Calculated properties

cuprite (Cu2O) by LDA (remark: doubtful) => transverse sound velocity vt of the polycrystalline aggregate 0.837 km s⁻¹, ΘD (elastic) 123.9 K; vs expt.: Debye temperature = 185 K (cuprite, low-temperature limit)
AlO3Sc (R-3, #148), R3 ordering, 36% unlike pairs by rigid-ion Morse (force field) => transverse sound velocity vt of the polycrystalline aggregate 4.503 km s⁻¹, ΘD (elastic) 695.4 K; vs expt.: AlO3Sc (Pnma): transverse speed of sound = 4.86 km/s (polycrystal, bulk density 4.15 g/cm3)
ordered In0.25Ga0.5Al0.25Sb (Pmm2, #25) by GGA-PBEsol => transverse sound velocity vt of the polycrystalline aggregate 2.268 km s⁻¹, ΘD (elastic) 241.3 K
wurtzite ZnO (P63mc) by PBEsol+D3 => transverse sound velocity vt of the polycrystalline aggregate 2.705 km s⁻¹, ΘD (elastic) 401.1 K; vs expt.: transverse speed of sound = 2.945 km/s (single crystal, thickness shear mode), Debye temperature = 419 K (298 K, from elastic constants, sound velocities)
B2 W0.5Mo0.5 by GGA-PBE => transverse sound velocity vt of the polycrystalline aggregate 3.037 km s⁻¹, ΘD (elastic) 400.7 K
Ag (Fm-3m, #225) by r²SCAN => transverse sound velocity vt of the polycrystalline aggregate 1.715 km s⁻¹, ΘD (elastic) 222.5 K; vs expt.: transverse speed of sound = 1610 m/s, or 1.61 km/s (298 K), Debye temperature = 210 K (fcc, at T near the Debye temperature, x-ray diffraction)
Al3AsP2 (I-4m2, #119) by PBE+D4 => transverse sound velocity vt of the polycrystalline aggregate 4.019 km s⁻¹, ΘD (elastic) 481.5 K
Al2As7B3Ga2 (I-4m2, #119) by GGA-PBEsol => transverse sound velocity vt of the polycrystalline aggregate 3.482 km s⁻¹, ΘD (elastic) 433.8 K
ordered KCd0.5Zn0.5P (P-6m2, #187), at the lattice parameters of K2CdZnAs2 by GGA-PBEsol (remark: doubtful: the k-mesh, or the interpolation on it, may be too coarse) => transverse sound velocity vt of the polycrystalline aggregate 2.256 km s⁻¹, ΘD (elastic) 245.4 K
ordered Mg0.75Zn0.25O (Cmmm, #65) by GGA-PBEsol => transverse sound velocity vt of the polycrystalline aggregate 4.903 km s⁻¹, ΘD (elastic) 765.6 K
ordered HfTa0.5Nb0.5N2 (P-6m2, #187), P-6m2 ordering, 20% unlike pairs by PET-MAD-S 1.6 (machine-learned potential) => transverse sound velocity vt of the polycrystalline aggregate 3.762 km s⁻¹, ΘD (elastic) 555.3 K
Al3As2Sb (I-4m2, #119) by GGA-PBEsol => transverse sound velocity vt of the polycrystalline aggregate 2.995 km s⁻¹, ΘD (elastic) 340.0 K
monoclinic HfO2 by GGA-PBE => transverse sound velocity vt of the polycrystalline aggregate 3.146 km s⁻¹, ΘD (elastic) 460.7 K; vs expt.: Debye temperature = 484 K (polycrystal, from elastic constants, from sonic-resonance elastic moduli)
AgAl (R-3m, #166) by GGA-PBE => transverse sound velocity vt of the polycrystalline aggregate 1.792 km s⁻¹, ΘD (elastic) 234.7 K
NO2SrTa (Pmc21, #26) by r2SCAN+SOC => transverse sound velocity vt of the polycrystalline aggregate 3.497 km s⁻¹, ΘD (elastic) 489.1 K
Ru (Fm-3m) by GGA-PBEsol => transverse sound velocity vt of the polycrystalline aggregate 3.997 km s⁻¹, ΘD (elastic) 556.9 K; vs expt.: Ru (P63/mmc): Debye temperature = 600 K (0 K); Ru (hcp, P63/mmc): transverse speed of sound = 3740 m/s